* POF (P2_1): PET-OMat-S+D3(BJ) (machine-learned potential) volume 16.3 Å³ per atom
* SnCdCu2S2Te2 (C2): GGA-PBEsol volume 24.7 Å³ per atom
* Cu2In (Cmcm): LDA volume 14.2 Å³ per atom
* MnAlSn (Pnma), +1.6% biaxial strain in the (001) plane: PET-OMat-S (machine-learned potential) volume 16.0 Å³ per atom
* CrVB2 (Amm2), at 10 GPa: SOGGA11 volume 8.8 Å³ per atom
* ZnCdGe2Sb4 (I-4): HSE volume 30.1 Å³ per atom
* NaRbS (P-6m2): r2SCANh volume 29.6 Å³ per atom [expt.: NaRbS (P4/nmm): volume 27.78 Å³/atom (diffraction)]
* VSTe (P-6m2): HSE06+D3(BJ) volume 19.6 Å³ per atom
* Sn4PbTe5 (R-3m): GGA-PBEsol volume 31.5 Å³ per atom
* SbNO (Cc), -0.5% biaxial strain in the (001) plane: GGA-PBEsol volume 20.1 Å³ per atom
* Cd2SeTe (P3m1): PBE0+SOC volume 32.0 Å³ per atom
* Tl2CsRbBrCl3 (Pm): PET-OMAD-S (machine-learned potential) volume 35.8 Å³ per atom